Calculated properties

compound & space group & system & experiment & method & remark & result \\
\hline
(11$\bar{2}$0)-oriented CdSiCS surface & P3m1 & 5.0 Å thick film & - & PBEsol & - & WF 4.51 eV \\
Cs2NbSbO6 & Fm-3m & - & - & PBEsol & - & electron effective mass m* 0.33 mₑ \\
Ga$_{5}$NP$_{4}$ & R3m & - & - & PBE & - & lattice constant a 3.779 Å; lattice parameter c 46.17 Å \\
bismuth(III) bromide & P$\bar{3}$1m & two-dimensional crystal, thickness of 2 layers & - & HSE03 & - & theoretical E$_{g}$ (direct) 3.410 eV \\
(001)-oriented β-platinous iodide surface & P2$_{1}$/c & 10.0 Å thick film & - & HSE06@PBE & - & VBM depth below vacuum 6.30 eV \\
SnPtSe4 & C2/m & sheet, 2 layers & - & rev-vdW-DF2 & - & electron affinity 5.04 eV \\
germanium(II) sulfide & R3m & - & GeS (Pnma): smallest direct gap 1.6 eV (single crystal, room-temperature absorption) & HSE06@PBE & - & theoretical E$_{g}$ (direct) 0.324 eV \\
InGaPAs & R3m & In$_{\mathrm{As}}^{0}$ center, -0.75% biaxial epitaxial strain on (0001) (ordered-phase indexing), 28-atom simulation cell & - & PBE+D3(BJ) & doubtful & net spin magnetisation per cell 0.270 μ_B; largest single-site spin moment (m$_{max}$) 0.060 μ_B \\